[PBEsol] LaNd2SnO (space group P4/mmm): mass density = 7.925 g/cm^3, mean nearest-neighbour (NN) spacing = 2.644 Å, length of lattice vector a = 4.859 Å, lattice parameter c = 4.989 Å, average distance from the Nd site to its 2 nearest neighbors = 2.429 Å
[PBEsol] Sc3Ga2Al2N7 (space group R3m), +2.4% uniaxial strain along [11-20], other dimensions held: theoretical VBM–CBM gap = 0.61 eV
[PET-OMat-S (machine-learned potential)] Sc5Ni (space group C2/m) (remark: without LO-TO splitting): highest-frequency Γ mode without LO–TO splitting = 225 1/cm
[rev-vdW-DF2] HfBr2I2 (space group Cmmm): theoretical VBM–CBM gap = 0.98 eV
[r2SCAN] Ga4BAs2Sb3 (space group Imm2): hole eff. mass (directional harmonic avg.) = 0.092 m_e
[HSE06] Sr2CaSe3 (space group Cmcm), +1.12% shear strain between [001] and [010]: theoretical VBM–CBM gap = 2.63 eV
[rVV10+SOC] NbVS2Se2 (space group P-3m1), spins ferromagnetic: magnetization M = 0.13 μB per atom
[PBEsol] Ti3Ru2Mg3 (space group P-62m): theoretical VBM–CBM gap = 0.00 eV
[HSE06] Fe4AlSi3 (space group P4/mmm): theoretical VBM–CBM gap = 0.00 eV
[WC] KNbO3 (space group Amm2), +4.5% shear strain between [001] and [100] (remark: doubtful): hole eff. mass (directional harmonic avg.) = 1.614 m_e
[SCC-DFTB (tight binding)] hexagonal diamond Si (space group P63/mmc), -2.4% biaxial strain in the (11-20) plane: cell volume per atom = 19.7 Å^3/atom [experimental value: unstrained Si (Fd-3m): volume 20.02 Å³/atom (298 K, diffraction)]
[r²SCAN0] Cu2ZnSiS4 (space group Pmn2_1), +4.5% uniaxial strain along [010]: theoretical VBM–CBM gap = 3.72 eV [experimental value: unstrained Cu2ZnSiS4 (orthorhombic, wurtzite-derived, Pmn21): band gap 3.04 eV]
[PBEsol] YbIn2O4 (space group C2/m), +1.5% shear strain between [0001] and [1-100] (remark: doubtful: it relaxed to a cell whose proportions differ from the given one's by over 8%; 4f levels left out): hole eff. mass (directional harmonic avg.) = 1.580 m_e, energy relative to the unstrained structure = 0.346 meV/atom, σ_shear = 0.490 GPa
[rMS-RPBEl] Ru3IrGa4 (space group R-3m) (remark: doubtful: it includes the strain energy of another functional's geometry): enthalpy of formation = -0.39 eV atom⁻¹
[PBEsol+U] CdZnSSe (space group P6_3mc), +2% biaxial strain in the (10-10) plane, other dimensions held: theoretical VBM–CBM gap = 0.96 eV [experimental value: Cd0.5Zn0.5S0.5Se0.5 (wurtzite, P63mc): band gap 2.43 eV (film, 300 K, optical transmission)]
[r2SCAN] LaCo6As2 (space group P4/mmm) (remark: doubtful): enthalpy of formation = -0.38 eV atom⁻¹
[PBEsol] Cs2FeSe2 (space group Ibam): lowest zone-centre optic mode frequency (negative when imaginary) = 39.53 1/cm
[PBEsol+DMFT] Nb3VSe8 (space group P-6m2): maximum PM-phase persistent d-shell moment = 0.683 Bohr magnetons, largest instantaneous d-shell moment m_inst = 1.908 Bohr magnetons, mass enhancement m*/m = 1.351
[LDA] InGaBi2 (space group P3m1): cell volume per atom = 33.4 Å^3/atom
[BEEF-vdW] LaInZnTe3 (space group Cmcm): effective mass of electrons = 0.46 m_e
[LDA] RbMg3CdP3 (space group Pmm2), on the lattice of CsMg3CdP3: theoretical lowest direct bandgap = 1.312 eV
[SevenNet-l3i5 (machine-learned potential)] Lu2CN2O2 (space group P-3m1): elastic modulus C44 = 20.76 GPa, VRH Poisson's ratio = 0.377
[HSE12s] SrPdCuZn (space group R3m), on the lattice of SrNiCuZn: average DOS within approximately ±0.2 eV of the Fermi level = 0.343 states/eV per atom, Fermi-surface average of v_F = 7.593 10⁵ m/s
[rVV10+U+SOC] IrSi4O10 (space group P4/ncc): effective mass of electrons = 4.18 m_e